Computed values

[DFT-HSE06] Sr2Ta2O7 (Cmcm): calculated smallest valence-to-conduction band separation at the same k-point = 4.46 eV, calculated electronic band gap Eg with SOC included = 4.43 eV; vs measured: band gap 4.5 eV, band gap 4.6 eV
[DFT-HSE06] BaPbAl4O8 (#6): calculated smallest valence-to-conduction band separation at the same k-point = 5.85 eV, calculated electronic band gap Eg with SOC included = 5.19 eV, volumetric mass density = 4.70 g cm⁻³, energy relative to the most stable decomposition products = 3 meV/atom
[DFT-HSE06] K3BAs2 (#15): calculated smallest valence-to-conduction band separation at the same k-point = 2.42 eV
[DFT-HSE06] antiperovskite Sr3SbN: calculated smallest valence-to-conduction band separation at the same k-point = 0.95 eV; vs measured: band gap 1.15 eV (powder, diffuse reflectance)
[DFT-HSE06] LiBaYTe3 (#63): calculated smallest valence-to-conduction band separation at the same k-point = 1.80 eV
[HSEsol] ZnAlPS (#160): calculated smallest valence-to-conduction band separation at the same k-point = 3.01 eV, volumetric mass density = 3.27 g cm⁻³, energy relative to the most stable decomposition products = -5 meV/atom
[DFT-HSE06] perovskite CaZrS3 (#62): calculated smallest valence-to-conduction band separation at the same k-point = 2.02 eV
[DFT-HSE06] Gd3CuO6 (#2): calculated smallest valence-to-conduction band separation at the same k-point = 2.55 eV, calculated electronic band gap Eg with SOC included = 2.23 eV, volumetric mass density = 7.82 g cm⁻³, energy relative to the most stable decomposition products = 41 meV/atom
[r²SCAN+D4] CdI2-type ZrSe2: calculated smallest valence-to-conduction band separation at the same k-point = 1.41 eV; vs measured: smallest direct gap 1.61 eV
[r²SCANh] Ba2Nb2TeO10 (Pbca): calculated smallest valence-to-conduction band separation at the same k-point = 4.89 eV, calculated electronic band gap Eg with SOC included = 4.86 eV, volumetric mass density = 5.53 g cm⁻³, energy relative to the most stable decomposition products = -35 meV/atom
[r²SCANh] Sn2Sb2Te4S (P-3m1): calculated smallest valence-to-conduction band separation at the same k-point = 0.64 eV, volumetric mass density = 6.02 g cm⁻³, energy relative to the most stable decomposition products = 36 meV/atom
[r²SCANh] orthorhombic BaTiO3: calculated smallest valence-to-conduction band separation at the same k-point = 4.00 eV, volumetric mass density = 5.99 g cm⁻³, energy relative to the most stable decomposition products = -40 meV/atom; vs measured: BaTiO3 (tetragonal, P4mm): smallest direct gap 3.05 eV (single crystal, 298 K, from k^2 extrapolation, optical absorption edge), density 6.01 g/cm³ (single crystal)